Calculated properties

PBE0 gives calcite-type CoCO3 a lattice constant a of 4.659 angstrom and a cell parameter along the c axis of 14.977 angstrom. As measured, it has a = 4.658, c = 14.958 Å (calcite type (cobalticalcite), 299 K, X-ray diffraction).
r2SCAN meta-GGA predicts that alpha-LiBO2 has a computed Eg (direct) of 6.21 eV. In the lab, it shows an optical gap of 7.56 eV (vacuum-UV transmission cutoff).
PBE0 gives corundum-type Mg4Ta2O9 (space group P-3c1, #165) (based on the r2SCAN crystal structure) a computed bandgap energy of 6.74 eV.
OFR2 gives CeRhAs (space group Pnma, #62) a formation energy of -1.18 eV per atom.
B3LYP predicts that Cs2CdGe3S8 (space group P212121, #19) has a computed bandgap energy of 3.70 eV. In experiments on Cs2CdGe3S8 (P212121), the band gap is 3.38 eV (orthorhombic).
MS2 predicts that Lu5In3 (space group P63/mcm) has a formation energy of -0.36 eV per atom.
r2SCAN+rVV10 gives Hg2SO4 (space group P2/c, #13) a formation energy of -1.08 eV per atom. As measured, Hg2SO4 (P2/c) has a formation enthalpy of -743.09 kJ/mol (298 K).
PBE0 predicts that TiN has a lattice constant a of 4.206 angstrom. Measurements on it find a = 4.23 Å.